First-principles data

trigonal BaZrPd2Sb2(10-10) [P-3m1, #164], 11.8 Å thick film by SOGGA -> DOS near E_F (about ±0.2 eV) 0.474 states/eV per atom
cubic Cs2LiAlCl6 [Fm-3m, #225], lead incorporated on the aluminum sublattice, substituted fraction x = 1/4 by PBEsol -> ΔE_sub 3.16 eV
Mo2Se3Te [P-6m2], Br substituting for Te, 1 in 6 by rev-vdW-DF2 -> calculated largest spacing between adjacent energy levels near the Fermi level 0.440 eV, calculated ε(lowest unoccupied) − ε(highest occupied) 0.000 eV; vs lab value: Mo2Se3Te (alloy, P63/mmc): optical gap = 1.42 eV (1 layer, photoluminescence peak)
tetragonal VAgAl2(110) [P4/mmm, #123], 5.8 Å thick film by r²SCAN (remark: doubtful) -> calculated band gap E_g 0.00 eV
tetragonal Y4Cu4O4SeS3 [I4mm, #107] by r²SCAN -> directionally averaged hole effective mass (harmonic mean) 0.831 m_e, energy relative to the composition-weighted average of YCuOSe and YCuOS in their P4/nmm forms 1.521 meV per atom
trigonal ordered In0.5Ga1.5NAs [P3m1, #156] by r²SCAN -> elastic stiffness constant C44 33.66 GPa, Poisson's ratio ν_H in the Hill approximation 0.308, aggregate compressional wave velocity V_P 4.956 km/s, shear sound speed (polycrystalline) 2.610 km/s, elastic-constant Debye temperature T_D 333.2 K
orthorhombic Nb6WIr [Amm2, #38] by HSE06 -> ΔH_f -0.26 eV per atom
orthorhombic TaRh6Pt5 [Cmmm, #65], neutral platinum vacancy (site 2 of 3), 36-atom supercell, elemental reference states by PBEsol -> formation enthalpy 2.40 eV
K3TaSeTe3 [R3m], Nb substituting for Ta, 1 in 4 by r²SCAN -> lattice parameter a 12.21 Å, lattice parameter c 7.078 Å, avg. dopant–NN distance (4 neighbors) 2.578 Å, relative change in volume per atom -0.002 %
tetragonal Y5NiTe4 [I4/m, #87] by vdW-DF3-opt2 -> DOS near E_F (about ±0.4 eV) 0.683 states/eV per atom
tetragonal ordered CdSe0.5Te0.5(100) [P4/nmm, #129], 8.3 Å thick film by PBEsol+D3(BJ) (remark: doubtful: it includes the strain energy of another functional's geometry) -> γ_surf 0.48 J/m2
monoclinic Ge4C(110) [C2/m, #12], 3.6 Å thick film by AM05 (remark: doubtful) -> work function 4.52 eV
hexagonal Hf2Ta2AlC3 [P63/mmc, #194], gallium incorporated on the aluminum sublattice, 25% Ga substitution by r²SCAN -> lattice parameter a 3.192 Å, lattice parameter c 24.34 Å, avg. dopant–NN distance (12 neighbors) 3.002 Å, relative change in volume per atom -0.143 %
tetragonal Ru6CoCuAl8 [P4/mmm, #123], iron incorporated on the cobalt sublattice, substituted fraction x = 1/4 by r²SCAN (remark: doubtful) -> net μ_spin per cell 6.39 μB
Sc2C [R-3m] by PET-OMat-S (machine-learned potential) -> V/N 17.8 Å³ per atom
tetragonal MoRu2Si [P4/mmm, #123], neutral molybdenum vacancy, 32-atom supercell, elemental reference states by PBEsol -> formation enthalpy 3.11 eV
rhombohedral ordered In0.75Ga0.25P0.5As0.5 [R3m, #160], tin incorporated on the phosphorus sublattice (site 1 of 4), substituted fraction x = 1/12 by PBEsol+D3(BJ) (remark: doubtful: it includes the strain energy of another functional's geometry) -> ΔE_sub 1.50 eV
cubic BeZn3S4 [P-43m, #215], neutral sulfur vacancy, 32 atoms per supercell by HSE06 -> calculated largest spacing between adjacent energy levels near the Fermi level 3.595 eV, calculated ε(lowest unoccupied) − ε(highest occupied) 3.595 eV
Y5AuTe4, thin (001)-oriented layer, ≈9-Å-thick layer, indices in the ordered crystal's lattice basis by r²SCAN -> DOS near E_F (about ±0.2 eV) 0.667 states/eV per atom
tetragonal SrIrCoB2(100) [I-4m2, #119], 7.5 Å thick film by PBEsol (remark: doubtful) -> DOS near E_F (about ±0.2 eV) 0.418 states/eV per atom
monoclinic BaZnP(110) [C2/m, #12], 11.7 Å thick film by BEEF-vdW -> conduction band minimum below the vacuum level 2.76 eV
monoclinic PbCd3S4 [Pm, #6], neutral cadmium-on-lead antisite, 32-atom supercell, elemental reference states by PBEsol -> formation enthalpy -0.72 eV
Hf2CSe [P63/mmc], neutral Hf vacancy, 32-atom cell by r²SCAN+SOC -> DOS near E_F (about ±0.4 eV) 0.213 states/eV per atom
trigonal GeGaSbSe [P3m1, #156], 2D sheet, thickness 1 layer by LDA -> directionally averaged hole effective mass (harmonic mean) 0.125 m_e